crystal & symmetry & theory & remark & volume per atom [Å³ per atom] & lab value \\
\hline
Zn$_{2}$GeO$_{4}$ & No. 148 & PBE0 & - & 13.4 & volume 13.41 Å³/atom (diffraction) \\
rutile NiF2 & P42/mnm & PBE+D3 & D3 may have made this false & 11.3 & volume 11.11 Å³/atom (diffraction) \\
Cs$_{2}$Hg$_{3}$S$_{4}$ & No. 72 & r2SCANh & - & 30.0 & volume 29.19 Å³/atom (293 K, diffraction) \\
312 MAX phase Ti$_{3}$GeC$_{2}$ & - & HSE06+D3 & - & 11.6 & - \\